Computed values

sodium copper scandium fluoride (Na2CuScF7) [Pnma] by r2SCAN+U => volume 12 Å³/atom; vs lab value: volume 13.31 Å³/atom (diffraction)
Rb3CaMg2Br9 [P-3m1] by r2SCAN+rVV10 => volume 31 Å³/atom
Cu2MnIn [Fm-3m] by r2SCAN meta-GGA => volume 15 Å³/atom; vs lab value: volume 14.80 Å³/atom (diffraction)
Pb2CuO2IBr [Cm] by r2SCAN+rVV10 => volume 22 Å³/atom
Ni8Sn intermetallic [I4/mmm] by r2SCAN meta-GGA => volume 11 Å³/atom
Sr3NiAu intermetallic [C2/m] by r2SCAN meta-GGA => volume 35 Å³/atom
Sr2Ag5Zn4 intermetallic [Fmmm] by r2SCAN meta-GGA => volume 21 Å³/atom
copper scandium tin telluride (CuScSnTe3) [Cmcm] by r2SCAN+rVV10 => volume 26 Å³/atom